First-principles data

Within DFT (PBE), zinc-blende aluminum nitride is found to have a volume of 11 Å³/atom. In experiments on AlN (P63mc), the volume is 10.43 Å³/atom (diffraction). Within DFT (PBEsol), monoclinic ordered CaI0.25Br1.75 (Cm) is found to have a volume of 33 Å³/atom. Within DFT (PBEsol), LiAgCl2 (Pmmn) is found to have a volume of 19 Å³/atom. Within DFT (PBEsol), trigonal Pt1 S1 Te1 (P3m1) is found to have a volume of 20 Å³/atom. monoclinic Al1 Ga2 O12 Tl3 Zn3 (Cm) was studied in DFT (PBE), where its volume equals 13 Å³/atom. Within DFT (PBEsol), tetragonal Co5 Fe1 Mn1 Ni1 (P4/mmm) is found to have a volume of 10 Å³/atom. cubic Ba3 Cs1 (Fm-3m) was studied in DFT (PBEsol), where its volume equals 65 Å³/atom. Within DFT (PBEsol), trigonal Al3 Cu1 Ni1 (P3m1) is found to have a volume of 14 Å³/atom. Ruddlesden-Popper barium orthostannate was studied in DFT (PBEsol), where its volume equals 16 Å³/atom. Experimentally, it has a volume of 16.17 Å³/atom (diffraction). cubic Al3 B1 N4 (P-43m) was studied in rev-vdW-DF2, where its volume equals 9 Å³/atom. Within PET-OMat-S (machine-learned potential), Co2PtPd (Pmmm) is found to have a volume of 13 Å³/atom. monoclinic Co1 Ni2 Pt1 Si4 (P2_1/m) was studied in PET-OMat-S (machine-learned potential), where its volume equals 13 Å³/atom.